{"formula": "RhCu3Al6", "sg": "P3m1", "case": "(11-20) surface, 8.3 Å film", "xc": "PBEsol", "remark": "doubtful", "DOS near E_F (about ±0.2 eV) [states/eV per atom]": 0.303}
{"formula": "CuRh3Ti2", "case": "(10-10) thin film, ~7 Å slab cut parallel to {211} of the cubic parent structure, with Au occupying the outermost Cu sites", "xc": "PBEsol", "avg. NN distance r_NN [angstrom]": 2.503, "thickness between the outermost atoms [angstrom]": 6.362, "nearest-neighbour separation between a substitutional atom and the host film [angstrom]": 2.676}
{"formula": "SrIrCuZn", "sg": "R3m", "xc": "r2SCAN", "ΔH_f [eV/atom]": -0.25}
{"formula": "Al5BaZn2 (100) surface", "sg": "Immm", "case": "4.2 Å slab", "xc": "PET-MAD-S 1.6 (machine-learned potential)", "specific surface energy [J m-2]": 0.72}
{"formula": "Ba3Bi2Na3P (10-10) surface", "sg": "P-62m", "case": "21.7 Å slab", "xc": "HSE06", "theoretical smallest direct gap [eV]": 0.714}
{"formula": "SiTaW", "sg": "Pnma", "case": "neutral Ta-on-Si antisite, 24-atom supercell, referenced to the pure elements", "xc": "PBEsol", "E_f [eV]": 3.60}
{"formula": "CaMgGa2Al", "case": "(100) film, about 11 Å thick, with Ge for the outermost Al", "xc": "LDA", "workfunction [eV]": 3.91}
{"formula": "V3Ni", "sg": "Pm-3n", "case": "Bi substituting for V, 1 in 24", "xc": "r2SCAN", "ΔE_sub [eV]": 1.88}
{"formula": "FeIrPt6", "sg": "I4/mmm", "xc": "r2SCAN", "lowest optical phonon frequency at Γ (imaginary shown as negative) [cm-1]": 79.35}
{"formula": "HLaO", "sg": "F-43m", "case": "substitutional P on the O site, 1 out of 8", "xc": "PBEsol", "total spin magnetic moment of the cell [μ_B]": 0.928, "largest single-site spin moment (m_max) [μ_B]": 0.383}
{"formula": "ZrO2", "sg": "Pca21", "case": "Sb substituting for Zr, 1 in 16", "xc": "HSE06", "theoretical width of the largest electronic gap close to E_F [eV]": 2.411, "theoretical energy gap between occupied and unoccupied states [eV]": 1.278, "total spin magnetic moment of the cell [μ_B]": 1, "largest single-site spin moment (m_max) [μ_B]": 0.201, "experimental value": "undoped ZrO2 (phase not stated): band gap 5.8 eV (indirect)"}
{"formula": "rubidium iodate (100) surface", "sg": "Pmn21", "case": "12.6 Å slab", "xc": "PBEsol", "theoretical energy gap [eV]": 2.88, "experimental value": "bulk RbIO3 (R3m): optical gap 4.0 eV (at an unstated temperature)"}
{"formula": "Al3Cu3Ti2", "sg": "Pmmm", "case": "neutral Al vacancy (site 2 of 3), simulation box of 32 atoms", "xc": "r2SCAN+D3(BJ)-ATM", "DOS near E_F (about ±0.4 eV) [states/eV per atom]": 0.692}
{"formula": "Fe5O8", "sg": "C2/m", "xc": "PBEsol", "bulk elastic modulus [GPa]": 196}
{"formula": "Ge4Pd3PtZr4", "sg": "Pm", "xc": "MACE-MPA-0 (machine-learned potential)", "mean atomic volume [Å³ per atom]": 17.4}
{"formula": "YHf2N3", "sg": "P-3m1", "case": "(11-20) surface, 4.9 Å film", "xc": "PBEsol", "DOS near E_F (about ±0.2 eV) [states/eV per atom]": 0.656}
{"formula": "FeMn4Ni4Pt", "sg": "P4mm", "xc": "PET-OMat-S (machine-learned potential)", "remark": "doubtful: it relaxed to a cell whose proportions differ from the given one's by over 8%", "bulk elastic modulus [GPa]": 152}
{"formula": "In2Te (110) surface", "sg": "C2/m", "case": "8.2 Å slab", "xc": "LDA", "conduction band minimum below the vacuum level [eV]": 4.47}
{"formula": "Sr3VN3", "sg": "Cmcm", "case": "neutral Sr vacancy (site 1 of 2), 28-atom cell, from the pure elements", "xc": "GAM", "remark": "doubtful: it includes the strain energy of another functional's geometry", "E_f [eV]": 0.95}
{"formula": "CuGaHf2", "sg": "Fm-3m", "case": "substitutional Co on the Cu site, 12.5% Co doping", "xc": "r2SCAN", "DOS near E_F (about ±0.4 eV) [states/eV per atom]": 0.422, "near-E_F spin polarization [%]": 1.90, "total spin magnetic moment of the cell [μ_B]": 2.221, "largest single-site spin moment (m_max) [μ_B]": 1.797}
{"formula": "chalcopyrite zinc germanium arsenide", "sg": "I-42d", "case": "substitutional Te on the As site, 1 out of 16", "xc": "r2SCAN", "theoretical width of the largest electronic gap close to E_F [eV]": 0.465, "theoretical energy gap between occupied and unoccupied states [eV]": 0.000, "experimental value": "undoped ZnGeAs2 (chalcopyrite, I-42d): band gap 1.15 eV (300 K)"}
{"formula": "RuCo4Si5", "sg": "P4/mmm", "case": "Cu substituting for Co (next to 5 Co, 1 Ru and 8 Si), 1 in 16", "xc": "PBEsol", "DOS near E_F (about ±0.4 eV) [states/eV per atom]": 0.627, "near-E_F spin polarization [%]": -6.13, "largest single-site spin moment (m_max) [μ_B]": 0.491}
{"formula": "RhRu2 (10-11) surface", "sg": "P-3m1", "case": "9.2 Å slab", "xc": "HSE06", "DOS near E_F (about ±0.2 eV) [states/eV per atom]": 0.959}
{"formula": "Ca6OSn2 (111) surface", "sg": "Fm-3m", "case": "5.6 Å slab", "xc": "PBEsol", "theoretical energy gap [eV]": 0.00}